barium manganese arsenide (space group I4/mmm, tetragonal); BEEF-vdW; lattice constant a 4.158 Å; c-axis lattice parameter 13.498 Å; vs lab value: a = 4.154, c = 13.415 Å (tetragonal ThCr2Si2-type, 10 K, neutron powder diffraction)
cubic Laves phase HoIr2; vdW-DF-cx; lattice constant a 7.480 Å; vs lab value: a = 7.503 Å (diffraction)
zabuyelite (lithium carbonate); r²SCANh; lattice constant a 8.291 Å; lattice parameter b 4.959 Å; c-axis lattice parameter 6.122 Å; ∠(a, c) 114.13 deg; vs lab value: a = 8.361, b = 4.977, c = 6.196 Å (298 K, neutron powder diffraction, on the paper's own axes)
CsNbB2O6 (space group Pmn21, orthorhombic); revTPSS; lattice constant a 7.617 Å; lattice parameter b 4.024 Å; c-axis lattice parameter 9.833 Å; vs lab value: a = 7.527, b = 3.988, c = 9.717 Å (diffraction, on the paper's own axes)
Cu3SbSe3 (space group Pnma, orthorhombic); MS2; lattice constant a 7.977 Å; lattice parameter b 10.559 Å; c-axis lattice parameter 6.697 Å; vs lab value: a = 7.987, b = 10.614, c = 6.837 Å (diffraction, on the paper's own axes)
antifluorite rubidium oxide (space group Fm-3m, cubic); revPBE; lattice constant a 7.016 Å; vs lab value: a = 6.742 Å (cubic)
grossular (Ca3Al2Si3O12); PBEsol; lattice constant a 11.839 Å; vs lab value: a = 11.89 Å (grossular)
layered lithium cobalt oxide (space group R-3m, rhombohedral); vdW-DF3-opt2; lattice constant a 2.828 Å; c-axis lattice parameter 13.855 Å; vs lab value: a = 2.817, c = 14.065 Å (O3 layered alpha-NaFeO2 type, 295 K, hexagonal setting, powder neutron diffraction)
ErPt3 (space group Pm-3m, cubic); revPBE+D3; lattice constant a 4.030 Å; vs lab value: a = 4.05 Å (ordered Cu3Au type)
spinel ZnCr2Se4; RPBE; lattice constant a 10.717 Å; vs lab value: a = 10.443 Å (cubic)
smithsonite (ZnCO3) (space group R-3c); r²SCAN+D3; lattice constant a 4.644 Å; c-axis lattice parameter 14.881 Å; vs lab value: a = 4.64, c = 14.98 Å (G0_1 type)
samarium aluminate perovskite; SCAN; lattice constant a 5.279 Å; lattice parameter b 7.460 Å; c-axis lattice parameter 5.269 Å; vs lab value: a = 5.29, b = 7.474, c = 5.291 Å (diffraction, on the paper's own axes)
dolomite CaMg(CO3)2 (space group R-3); optB86b-vdW; lattice constant a 4.828 Å; c-axis lattice parameter 15.898 Å; vs lab value: a = 4.8, c = 16 Å (dolomite)
cubic spinel zinc gallate; optB86b-vdW; lattice constant a 8.395 Å; vs lab value: a = 8.32 Å (spinel)
AgPd(IO3)3 (space group P-1); revPBE+D3; lattice constant a 7.191 Å; lattice parameter b 8.093 Å; c-axis lattice parameter 8.677 Å; angle between the b and c axes 63.47 deg; ∠(a, c) 75.86 deg; unit cell angle ∠(a, b) 82.11 deg
Pt2Al3 (space group P-3m1, trigonal); r2SCAN; lattice constant a 4.208 Å; c-axis lattice parameter 5.188 Å; vs lab value: a = 4.208, c = 5.172 Å (Ni2Al3 type)
orthorhombic terbium manganite; revPBE+D3; lattice constant a 5.877 Å; lattice parameter b 7.371 Å; c-axis lattice parameter 5.266 Å; vs lab value: a = 5.856, b = 7.401, c = 5.302 Å (diffraction, on the paper's own axes)
LiAlO2 (space group P41212); vdW-DF3-opt2; lattice constant a 5.181 Å; c-axis lattice parameter 6.265 Å; vs lab value: a = 5.169, c = 6.267 Å (γ)
cesium arsenide (space group P63cm, hexagonal); vdW-DF2; lattice constant a 11.289 Å; c-axis lattice parameter 11.619 Å; vs lab value: a = 10.783, c = 11.147 Å (single crystal, 293 K, single-crystal X-ray diffraction)
rutile ZnF2 (space group P42/mnm); MS2; lattice constant a 4.700 Å; c-axis lattice parameter 3.120 Å; vs lab value: a = 4.72, c = 3.14 Å (rutile)
B19 TiPt (space group Pmma); vdW-DF3-opt2; lattice constant a 4.601 Å; lattice parameter b 2.755 Å; c-axis lattice parameter 4.843 Å; vs lab value: a = 4.55 Å (powder, X-ray diffraction, on the paper's own axes)
chalcostibite copper antimony disulfide (space group Pnma, orthorhombic); rVV10; lattice constant a 6.180 Å; lattice parameter b 3.859 Å; c-axis lattice parameter 14.663 Å; vs lab value: a = 6.021, b = 3.802, c = 14.501 Å (orthorhombic chalcostibite, powder XRD, on the paper's own axes)
FeV2O4 (space group Fd-3m, cubic); BLYP; lattice constant a 8.506 Å; vs lab value: a = 8.47 Å (spinel)
nickel sulfate (space group Cmcm, orthorhombic); optB88-vdW; lattice constant a 5.205 Å; lattice parameter b 7.862 Å; c-axis lattice parameter 6.296 Å; vs lab value: a = 5.155, b = 7.842, c = 6.338 Å (diffraction, on the paper's own axes)